Compound	Space group	Case	Theory	Average volume per atom [Å^3/atom]	experiment
Cs2LiMnC6N6	Fm-3m	-	SevenNet-0 (machine-learned potential)	19.5	volume 18.96 Å³/atom (diffraction)
LiCs3BrICl2	P4/mmm	-	GGA-PBEsol	42.6	-
Ga$_3$AlB$_2$N$_6$	Cm	-	rev-vdW-DF2	10.2	-
SrAgBi	P6$_3$/mmc	-	GGA-PBE	31.0	volume 29.10 Å³/atom (diffraction)
rutile GeO$_2$	-	-	GGA-PBEsol	9.4	volume 9.23 Å³/atom (diffraction)
zinc-blende BeO	-	biaxially strained by -1.6% in the (111) plane	r2SCAN meta-GGA	6.7	unstrained BeO (P63mc): volume 6.90 Å³/atom (diffraction)
W$_2$MoS$_3$Se$_3$	Cm	biaxially strained by -1.6% in the (001) plane	PET-OMat-S+D3(BJ) (machine-learned potential)	18.3	-
Ba$_2$SnTiO$_6$	P4/mmm	biaxially strained by -0.5% in the (110) plane	rigid-ion Morse (force field)	13.3	-
NbAl$_2$	I4/mmm	at 9 gigapascals	GGA-PBE	15.4	-
Sn$_3$GeO$_8$	Pmmm	biaxially strained by -1.5% in the (001) plane	rigid-ion Morse (force field)	11.1	-
ZrVSi$_2$	Pmn2$_1$	-	DFT-LDA	14.8	-
Ge$_3$SSe$_2$	Immm	-	PET-OMat-S (machine-learned potential)	21.9	-